Calculated properties

formula, symmetry, system, functional, result, experiment
SnZnSeTe, R3m, -, rVV10, ΔE_f -0.3 eV per atom, -
Mn2AuIn, P4/mmm, "+2% biaxial strain in the (110) plane, other dimensions held", PBE, magnetic moment 0.0 Bohr magnetons per atom, -
Mg3Cd3S5Se, P3m1, under +4.5% shear between [1-100] and [11-20], PBE, E_strain 2.739 meV/atom; stress in shear 0.779 GPa, -
MnPdCo2, P4mm, -, r2SCAN, density of electronic states g(E) within roughly 0.2 eV on either side of the Fermi level 0.788 states/eV per atom; DOS spin polarization near E_F -52.79 %; largest on-site spin moment 3.688 μB, -
KLaSn2O6, P4/mmm, +0.5% biaxial strain in the (110) plane, LDA, E_strain 0.555 meV/atom; direction-averaged in-plane stress σ_ip (positive for tension) 1.601 GPa, -
CsCl-type AlRu, -, -, revPBE, elastic modulus C44 125.2 GPa; polycrystalline Poisson's ratio ν (Hill average) 0.272; polycrystalline longitudinal sound velocity 6.604 km s⁻¹; transverse sound velocity v_t of the polycrystalline aggregate 3.695 km s⁻¹; elastic-constant Debye temperature T_D 511.2 K, "Poisson's ratio 0.28 (polycrystal, experimental column of Table 8)"
W6Mo, R-3, (0001)-plane biaxial strain: +4.5%, r2SCAN, a-axis lattice constant 12.40 Å; unit cell dimension c 2.662 Å; density ρ 16.84 g cm⁻³; ⟨d_NN⟩ 2.662 Å; minimum first-shell distance around W 2.662 Å; first-shell W bond distance (max.) 2.853 Å, -
Fe9PtSn2, Cmmm, -, MACE-MPA-0 (machine-learned potential), V/N 14 A^3/atom, -
Fe2Si5, P4/mmm, (001)-plane biaxial strain: +1.5%, PBE, a-axis lattice constant 2.723 Å; unit cell dimension c 25.55 Å; density ρ 4.418 g cm⁻³; ⟨d_NN⟩ 2.360 Å; minimum first-shell distance around Fe 2.362 Å; first-shell Fe bond distance (max.) 2.723 Å, -
FeCoPdNi, Pmmm, -3% strain applied along the [010] axis, SevenNet-l3i5 (machine-learned potential), "E_strain 3.945 meV/atom; σ (uniaxial, tension positive) -3.388 GPa", -
SiSn, P6_3mc, -, GFN1-xTB (tight binding), transverse sound velocity v_t of the polycrystalline aggregate 2.239 km s⁻¹; elastic-constant Debye temperature T_D 248.1 K, -
Ti4Ge3C, P-43m, -, revTPSS, calculated VBM–CBM gap 0.0 eV, -
LiNb2AgO6, R32, -, PBEsol, a-axis lattice constant 5.335 Å; unit cell dimension c 13.79 Å; density ρ 5.815 g cm⁻³; ⟨d_NN⟩ 2.022 Å; minimum first-shell distance around Nb 1.980 Å; first-shell Nb bond distance (max.) 1.995 Å, -
FeNi, Pm-3m, -, AM05, density of electronic states g(E) within roughly 0.2 eV on either side of the Fermi level 1.627 states/eV per atom; average electron speed at the Fermi level 2.530 10⁵ m/s; DOS spin polarization near E_F -79.10 %; largest on-site spin moment 2.723 μB, "Fe0.5Ni0.5 (alloy, Fm-3m): ordered moment 2.6 μB (for Fe, neutron diffraction and magnetometry)"
YInGa2O6, P-3m1, -, SevenNet-l3i5+D3(BJ) (machine-learned potential), compression modulus 166 GPa, -
Pb2GeSn, P3m1, -, PBEsol, density ρ 7.527 g cm⁻³; ⟨d_NN⟩ 2.752 Å; a-axis lattice constant 4.192 Å; unit cell dimension c 8.783 Å; average distance from the Pb site to its 4 nearest neighbors 3.087 Å, -
Hf2ZrSiO8, I-4m2, -, vdW-DF-cx, directionally averaged hole effective mass (harmonic mean) 2.906 m₀, -
TiNbAlC, P-3m1, -, PET-OMat-S (machine-learned potential), ΔE_f -0.6 eV per atom, -
NbV3O8, C2/m, -, HSEsol, magnetic moment 0.3 Bohr magnetons per atom, -
In4Se3S, P3m1, -, r2SCAN+D3(BJ), elastic modulus C13 11.67 GPa; elastic modulus C33 33.67 GPa; elastic modulus C44 8.84 GPa, -
Cr2MoO9, Cmmm, -, PBE, density of electronic states g(E) within roughly 0.4 eV on either side of the Fermi level 0.355 states/eV per atom; DOS spin polarization near E_F -12.03 %; largest on-site spin moment 0.113 μB, -
Pb3SnS2Te2, P4/mmm, -, PET-OMat-S (machine-learned potential), G_H 22.14 GPa; VRH Young's modulus 57.45 GPa; elastic modulus C11 75.71 GPa; elastic modulus C12 50.03 GPa; elastic modulus C13 15.79 GPa; elastic modulus C33 110.7 GPa, -
palladium(II) selenide, F-43m, -, PBE, calculated VBM–CBM gap 0.0 eV, "PdSe (B34, P42/m): band gap 0.2 eV (polycrystal, thermal gap, n-type)"
AlCu, P-6m2, (0001)-plane biaxial strain: +0.8%, LDA, a-axis lattice constant 2.753 Å; unit cell dimension c 3.968 Å; density ρ 5.773 g cm⁻³; ⟨d_NN⟩ 2.542 Å; minimum first-shell distance around Al 2.542 Å; first-shell Al bond distance (max.) 2.753 Å, unstrained AlCu (body-centered orthorhombic): density 5.13 g/cm³